| formula | symmetry | system | theory | result | expt. |
|---|---|---|---|---|---|
| Ba2LaRuO6 | R-3 | - | r2SCAN0 | largest spin moment on one atom 2.270 μB | Ba2LaRuO6 (P-1): ordered moment 1.96 μB (powder, for Ru, neutron diffraction) |
| Sn3S2Se2Te2 | P3m1 | P3m1 order with 0% unlike pairs | r2SCAN+D3(BJ) | density 5.675 g/cm³; mean distance to the nearest neighbour 2.732 Å; lattice constant a 3.859 Å; lattice constant c 37.82 Å | - |
| ordered Cs0.25Rb0.75GdO2 | R-3m | - | HSE06 | mean electron mass 0.54 electron masses | - |
| Ru3CoPtNi | P4mm | - | r2SCAN | density of states within about 0.2 eV of the Fermi level 1.147 states/eV per atom; spin polarisation near the Fermi level -3.98 %; largest spin moment on one atom 1.558 μB | - |